According to HSE06, CaCl2-type O2Pt has a computed band gap of 2.04 eV. Experiment gives O2Pt (P-3m1) a band gap of 1.3 eV (film, optical). At the HSE06+D3 level, CdAl2Te4 in R-3m shows a computed Eg (direct) of 1.30 eV, a volumetric mass density of 5.35 g cm⁻³ and an E_hull (compound itself excluded from the hull) of 97 meV atom⁻¹. In experiments on CdAl2Te4 (defect chalcopyrite, I-4), the density is 5.1 g/cm³ (structure assignment uncertain). According to r²SCAN, Fe2Ir3Sn in Cmmm has a magnetic moment per atom of 0.00 μB/atom. According to r2SCAN, from the optical spectrum, Ge2Pd5Sn in I4/mcm (wavelength: 1240, thickness: 10) has an intraband plasma frequency of 4.31 eV. According to r2SCAN+rVV10, BiInSi2Te6 in R3 (temperature: 300) has a c-axis κ_lat at 300 K from first-principles Boltzmann transport (r²SCAN) of 0.77 W m-1 K-1. At the r²SCAN level, the (01-18) BaCuPt2 surface in R-3m shows a surface energy γ of 0.99 J m⁻². At the r2SCANh level, O6Ta2Zn in R3 shows a computed Eg (direct) of 4.82 eV, a computed SOC-corrected band gap of 4.64 eV, a volumetric mass density of 8.02 g cm⁻³ and an E_hull (compound itself excluded from the hull) of 46 meV atom⁻¹. In the lab, O6Ta2Zn (Pbcn) shows a band gap of 4.36 eV. At the DD-RSH-CAM level, cubic O3Sc2 shows a computed band gap of 7.24 eV. In experiments on O3Sc2 (Ia-3), the band gap is 6.0 eV (approximate). At the HSE06 level, AlF4NO in P4bm shows a computed Eg (direct) of 4.09 eV. According to full matrix elements in PBEsol, on HSE06's bands, S3Se3Te2W4 in R3m (carriers: holes) has a μp (full-matrix-element calculation) of 200 cm² V⁻¹ s⁻¹. According to r²SCAN, Ca2LiN2Ni in P4_2/mnm has a G of 44 GPa and an elastic modulus of 113 GPa. At the r²SCAN level, ZrSnTe3 in Fddd shows an atomic volume of 34.2 Å3/atom.